Calculated properties

Hf2TiN3 (space group P-3m1, No. 164) (ε_biax = -3% in the (0001) plane) was studied in vdW-DF-cx, where its calculated band-gap energy equals 0.00 eV.
Within PBEsol, NaCl-type RbH is found to have a static k value of 8.3.
Cu2ZnSnO4 (space group P-3m1, No. 164) (ε_biax = -1% in the (0001) plane) was studied in SevenNet-0 (machine-learned potential), where its V/N equals 13.5 Å3/atom.
Hf2Zr3Al (space group R32, No. 155) was studied in PBEsol, where its V/N equals 21.0 Å3/atom.
Within PBE, WMoO6 (space group Pmm2) (at 20 GPa) is found to have a volume strain εV of -10.25 %.
roquesite (CuInS2) was studied in PET-OMAD-S (machine-learned potential), where its V/N equals 20.8 Å3/atom. In experiments on it, the volume is 21.04 Å³/atom (diffraction).
Within r2SCAN, HfSn3S8 (space group R-3m, No. 166) is found to have a V/N of 23.6 Å3/atom.
Within vdW-DF-cx, Ba3O2Se (space group I4/mmm, No. 139) is found to have a V/N of 27.0 Å3/atom.
Within MACE-MPA-0 (machine-learned potential), a 2D form of Sn2BiPCl2 is found to have a formation energy per atom of -0.37 eV/atom.
Within LDA, M'-YTaO4 (ε_biax = -0.75% in the (001) plane) is found to have a V/N of 11.6 Å3/atom. In experiments on unstrained YTaO4 (P2/c), the volume is 12.22 Å³/atom (diffraction).
Within PBE, Fe2PtPd (space group I4/mmm, No. 139) is found to have a total magnetic moment per atom of 1.65 μ_B/atom.
Within PBEsol, CsKCa2Sb2 (space group Pmmm) is found to have a mean density of states in a window of roughly ±0.2 eV centred on EF of 0.292 states/eV per atom.